Calculated properties

Q: What does BLYP give for a neutral missing Cd atom (site 2 of 6) in ordered CdS₀.₅Se₀.₅ (P3m1) (36-atom supercell, referenced to the pure elements) (remark: doubtful: it includes the strain energy of another functional's geometry)?
A: The energy of formation is 3.25 eV.

Q: What does rigid-ion Morse (force field) give for rocksalt NiO(110) (4.4 Å thin film) (remark: not the ground state)?
A: The E_surf is 2.10 J m-2.

Measurements on bulk GaAs (sphalerite, F-43m) find a band gap of 1.42 eV (298 K).
Q: What does DFT-PBEsol give for WZ GaAs(10-10) (13.8 Å thin film)?
A: The computed electronic band gap is 0.83 eV.

Q: What does revPBE give for ordered Ta₀.₅Nb₀.₅C(11-20) (P-6m2) (7.4 Å thin film) (remark: doubtful: it includes the strain energy of another functional's geometry)?
A: The E_surf is 2.10 J m-2.

Q: What does DFT (r2SCAN) give for S substituting for N in Ga4PN3 (P-43m) (1 in 12) (remark: doubtful)?
A: The substitution energy is -0.41 eV.

Task: estimate the PBE+U result for Mg1 Ni1 O2 (R-3m).
Answer: largest atomic spin magnetic moment 1.719 μB

Task: estimate the DFT-PBEsol result for ordered W₀.₅Mo₀.₅N(10-10) (P-3m1) (7.3 Å thin film).
Answer: DOS within ~0.2 eV of E_F 0.399 states/eV per atom

Q: What does PBE+D3(BJ) give for a neutral missing Mo atom in Mo1 S2 Se2 W1 (P3m1) (supercell size: 24 atoms)?
A: The average displacement of first-nearest-neighbor atoms away from the defect site is -0.042 Å and the maximum host-atom displacement is 0.098 Å.

Q: What does DFT-PBE give for φ-AgIn₂(101) (8.9 Å thin film) (remark: doubtful)?
A: The DOS within ~0.2 eV of E_F is 0.352 states/eV per atom.

Q: What does PET-OMat-S (machine-learned potential) give for YSc2AlN4 (Pmm2)?
A: The mean atomic volume is 11.8 A^3/atom.

In experiments on undoped Ag3 As1 S3 (R3c), the band gap is 2.0 eV (approximate).
Q: What does DFT (LDA) give for a Sb-for-As substitution in Ag3 As1 S3 (R3c) (1 of 4 replaced)?
A: The computed widest band gap in the vicinity of the Fermi level is 0.681 eV and the computed electronic gap between occupied and empty levels is 0.681 eV.

Task: estimate the DFT-PBE result for Pd3Zn (P63/mmc).
Answer: DOS within ~0.2 eV of E_F 1.068 states/eV per atom

Task: estimate the rev-vdW-DF2 result for a neutral Te-on-Mo antisite in MoNbTe4 (P-6m2) (24-atom cell) (remark: doubtful).
Answer: DOS within ~0.4 eV of E_F 0.700 states/eV per atom

Task: estimate the rSCAN result for a neutral missing Se atom (site 1 of 4) in Mo2 Se8 Ta1 W1 (Pmm2) (supercell size: 24 atoms).
Answer: DOS within ~0.4 eV of E_F 0.328 states/eV per atom

Measurements on PdCu3 (Pm-3m) find a volume of 12.56 Å³/atom (diffraction).
Task: estimate the MEAM (force field) result for L12 PdCu3 (Pm-3m).
Answer: mean atomic volume 12.0 A^3/atom

Experimentally, O2 Ti1 (rutile, P42/mnm) has an electron affinity of 3.9 eV (approximate).
Q: What does RPBE+U give for O2 Ti1(010) (Pnma) (9.2 Å thin film)?
A: The CBM depth below vacuum is 3.44 eV.